Crystal; Symmetry; Case; Theory; Remark; Result; experiment
InGa3P2As2; R3m; -; r2SCAN; -; "lattice parameter a 4.003 Å; c-axis lattice parameter 39.47 Å"; -
InGa3; P4mm; indium-site germanium (GeIn), on 1 of 8 sublattice sites; PBEsol; -; "lattice parameter a 4.384 Å; c-axis lattice parameter 4.070 Å; ⟨d_NN⟩ (dopant site, 12-fold coordination) 2.953 Å; ΔV/V (per-atom volumes) -1.348 %"; -
MgPt7Sb2P2; C2/m; antimony-site bismuth (BiSb), on 1 of 8 sublattice sites; r2SCAN; -; "lattice parameter a 5.498 Å; b-axis lattice constant 5.497 Å; c-axis lattice parameter 14.80 Å; ⟨d_NN⟩ (dopant site, 5-fold coordination) 2.837 Å; ΔV/V (per-atom volumes) 0.393 %"; -
PtPdNi3; C2/m; -; r2SCAN; -; "lattice parameter a 8.458 Å; b-axis lattice constant 2.655 Å; c-axis lattice parameter 11.40 Å"; -
VMnIr2; P4/mmm; Rh substituting for Ir, 1 in 16; r2SCAN; doubtful; "lattice parameter a 3.868 Å; c-axis lattice parameter 3.631 Å; ⟨d_NN⟩ (dopant site, 12-fold coordination) 2.682 Å; ΔV/V (per-atom volumes) 0.011 %"; -
TiNiAl5; Cm; -; PBEsol; -; "lattice parameter a 4.898 Å; b-axis lattice constant 2.806 Å; c-axis lattice parameter 15.55 Å; density 3.773 g/cm3; mean nearest-neighbor separation 2.672 Å; average distance from Ni to its 12 nearest neighbors 2.669 Å"; -
Nb4AlC2P; P-6m2; -; r2SCAN; -; "lattice parameter a 3.214 Å; c-axis lattice parameter 12.68 Å"; -
Ba5Ta4O15; P-3m1; H substituting for O (site 3 of 3), 1 in 15; r2SCAN; -; "lattice parameter a 5.827 Å; c-axis lattice parameter 11.84 Å; ΔV/V (per-atom volumes) 0.349 %"; -
BaSrTiS4; P21/m; strontium-site bismuth (BiSr), on 1 of 4 sublattice sites; r2SCAN; -; "lattice parameter a 6.813 Å; b-axis lattice constant 6.854 Å; c-axis lattice parameter 8.754 Å; ⟨d_NN⟩ (dopant site, 6-fold coordination) 3.101 Å; ΔV/V (per-atom volumes) 0.880 %"; -
TaWS3Se; Pm; sulfur-site chlorine (ClS) (site 6 of 6), on 1 of 12 sublattice sites; r²SCAN+D3(BJ); -; "lattice parameter a 5.685 Å; b-axis lattice constant 3.275 Å; c-axis lattice parameter 12.45 Å; ⟨d_NN⟩ (dopant site, 3-fold coordination) 2.515 Å; ΔV/V (per-atom volumes) 0.038 %"; -
monoclinic Ga2S3; -; gallium-site rhodium (RhGa) (site 2 of 2), on 1 of 12 sublattice sites; r2SCAN; -; "lattice parameter a 11.25 Å; b-axis lattice constant 6.454 Å; c-axis lattice parameter 7.068 Å; ⟨d_NN⟩ (dopant site, 4-fold coordination) 2.303 Å; ΔV/V (per-atom volumes) 0.371 %"; -
Zr2SnPtS8; P-3m1; -; r²SCAN+rVV10; -; "lattice parameter a 3.634 Å; c-axis lattice parameter 22.83 Å"; -
Cu2ZnSiSTe3; Cm; -; r2SCAN; -; "lattice parameter a 8.149 Å; b-axis lattice constant 8.242 Å; c-axis lattice parameter 7.005 Å"; -
hexagonal Laves phase ZrV2; -; -; r2SCAN; -; "lattice parameter a 5.254 Å; c-axis lattice parameter 8.237 Å"; a = 5.28, c = 8.66 Å (C14)
SnSi6C2Ge5; R3m; silicon-site gallium (GaSi) (site 5 of 6), on 1 of 18 sublattice sites; r2SCAN; -; "lattice parameter a 3.757 Å; c-axis lattice parameter 65.10 Å; ⟨d_NN⟩ (dopant site, 4-fold coordination) 2.380 Å; ΔV/V (per-atom volumes) 0.129 %"; -
In5GaP3As3; Pmm2; phosphorus-site germanium (GeP) (site 3 of 3), on 1 of 6 sublattice sites; r2SCAN; -; "lattice parameter a 4.156 Å; b-axis lattice constant 4.197 Å; c-axis lattice parameter 18.14 Å; ⟨d_NN⟩ (dopant site, 4-fold coordination) 2.612 Å; ΔV/V (per-atom volumes) 0.966 %"; -
Zr4C2SbS; P-6m2; -; r2SCAN; -; "lattice parameter a 3.439 Å; c-axis lattice parameter 13.10 Å"; -
In3Al2N3P2; Cm; -; r2SCAN; -; "lattice parameter a 18.57 Å; b-axis lattice constant 3.610 Å; c-axis lattice parameter 5.137 Å"; -
Ga8Se3S5; P1; -; r²SCAN+D3(BJ); -; "lattice parameter a 3.646 Å; b-axis lattice constant 6.314 Å; c-axis lattice parameter 16.19 Å"; -
LiH2AsOF6; Imma; Mg substituting for Li, 1 in 4; HSE06; -; "lattice parameter a 7.687 Å; b-axis lattice constant 10.56 Å; c-axis lattice parameter 6.329 Å; ⟨d_NN⟩ (dopant site, 6-fold coordination) 2.034 Å; ΔV/V (per-atom volumes) 1.491 %"; -
Ir5Rh4Co; P4/mmm; iridium-site silver (AgIr) (site 2 of 3), 20% Ag doping; r2SCAN; -; "lattice parameter a 2.709 Å; c-axis lattice parameter 19.14 Å; ⟨d_NN⟩ (dopant site, 12-fold coordination) 2.785 Å; ΔV/V (per-atom volumes) 2.597 %"; -
K2Na3AuO4; C2/m; potassium-site calcium (CaK), on 1 of 6 sublattice sites; r2SCAN; -; "lattice parameter a 5.822 Å; b-axis lattice constant 10.45 Å; c-axis lattice parameter 5.847 Å; ⟨d_NN⟩ (dopant site, 4-fold coordination) 2.256 Å; ΔV/V (per-atom volumes) -0.245 %"; -
Pt2Te3; R-3m; -; r²SCAN+D3(BJ); -; "lattice parameter a 4.012 Å; c-axis lattice parameter 51.32 Å"; a = 4.003, c = 50.89 Å (diffraction)
Zr3Cr2N5; C2/m; -; r2SCAN; -; "lattice parameter a 10.29 Å; b-axis lattice constant 3.140 Å; c-axis lattice parameter 7.721 Å"; -